First-principles data

1. tetragonal ordered Zn0.5Cd0.5O [P4/mmm]: PBE average volume per atom 12.1 Å³ per atom
2. WB4 [Immm]: PBEsol longest B–neighbour distance in the first coordination sphere 1.934 Å
3. monoclinic Ni4B3: r2SCAN average volume per atom 8.3 Å³ per atom [observed: volume 8.52 Å³/atom (diffraction)]
4. tetragonal In2BSb3 [I-4m2]: PBEsol near-Fermi-level density of states (DOS, window half-width ≈ 0.2 eV) 0.143 states/eV per atom, VRH shear modulus G 22.61 GPa, Hill-averaged Young's modulus 59.57 GPa, C11 79.50 GPa, C12 37.96 GPa, C13 41.95 GPa
5. orthorhombic HfFe6Ga6 [Immm], +3% biaxial strain in the (001) plane, other dimensions held: PET-OMat-S (machine-learned potential) strain energy Es 21.20 meV/atom, average in-plane stress (tensile positive) 7.726 GPa
6. La2S3 [Pnma], +1% biaxial strain in the (001) plane: PBE computed minimum direct band gap 0.911 eV [observed: unstrained La2S3 (γ, Th3P4-defect structure, I-43d): optical gap 2.9 eV]
7. monoclinic ordered P2Se0.5S2.5 [Cm], at 1 GPa: PBE+D3(BJ) longest Se–neighbour distance in the first coordination sphere 2.462 Å, ΔV/V -3.750 %
8. tetragonal ScBSe3 [I-4m2], +3% biaxial strain in the (001) plane: PBE strain along the (001) plane normal -1.202 %
9. tetragonal ordered ZnGe0.25Si0.75N2 [P-4], -0.8% biaxial strain in the (110) plane: LDA electron effective mass m* 0.32 m_0
10. Janus SnSSe: LDA average volume per atom 23.0 Å³ per atom
11. TaVS5 [P2/m]: SCAN near-Fermi-level density of states (DOS, window half-width ≈ 0.4 eV) 0.427 states/eV per atom
12. orthorhombic ordered Sn0.5Ge0.5S1.5Se0.5 [Ima2], on the lattice of SnPtS3Se: PBE computed minimum direct band gap 0.424 eV
13. SnSi5Ge6 [P3m1]: PET-MAD-S 1.6 (machine-learned potential) lowest optical-branch frequency at the BZ center (negative for an imaginary mode) 38.64 cm⁻¹
14. rocksalt AgCl [Fm-3m], +2.4% biaxial strain in the (111) plane, other dimensions held: PBEsol mean nearest-neighbour (NN) spacing 2.766 Å, shortest bond length from Ag to its first coordination sphere 2.766 Å, longest Ag–neighbour distance in the first coordination sphere 2.766 Å
15. tetragonal Nb2O5 [I4/mmm]: r2SCAN+rVV10 ΔE (vs. Cmmm phase) 171.7 meV/atom
16. orthorhombic ordered W0.5Mo0.5 [Ama2], +3.6% biaxial strain in the (010) plane: PBEsol average volume per atom 16.4 Å³ per atom
17. orthorhombic V2Cl [C222]: PET-MAD-S 1.6 (machine-learned potential) average volume per atom 15.0 Å³ per atom
18. R8 Sn [R-3]: PBE near-Fermi-level density of states (DOS, window half-width ≈ 0.2 eV) 0.226 states/eV per atom, total energy with respect to the diamond structure 75.85 meV/atom
19. cubic La2FeTiS6 [Fm-3m]: PBEsol (remark: doubtful) near-Fermi-level density of states (DOS, window half-width ≈ 0.2 eV) 0.245 states/eV per atom
20. monoclinic W3CrN4 [C2/m], at 10 GPa: r2SCAN magnetic moment per atom 0.00 μB per atom
21. tetragonal Hf8N5 [P-4m2], +2.4% uniaxial strain along [001]: r2SCAN average volume per atom 14.3 Å³ per atom
22. Ti4GeSi7 [C2], +3% uniaxial strain along [001]: r2SCAN (remark: doubtful: the average over energy may be far from the value at the Fermi level itself, and can even change the other way) near-Fermi-level density of states (DOS, window half-width ≈ 0.4 eV) 0.333 states/eV per atom
23. rhombohedral HfZr4C2O3 [R-3m], on the lattice of HfZr4C2N3: PBE near-Fermi-level density of states (DOS, window half-width ≈ 0.2 eV) 0.395 states/eV per atom
24. GeMgSeTe [P-6m2]: rev-vdW-DF2 density 3.695 g/cm³, mean nearest-neighbour (NN) spacing 2.662 Å, a 4.714 Å, cell parameter along the c axis 14.17 Å, ⟨dNN⟩ (Mg site, 3-fold coordination) 2.722 Å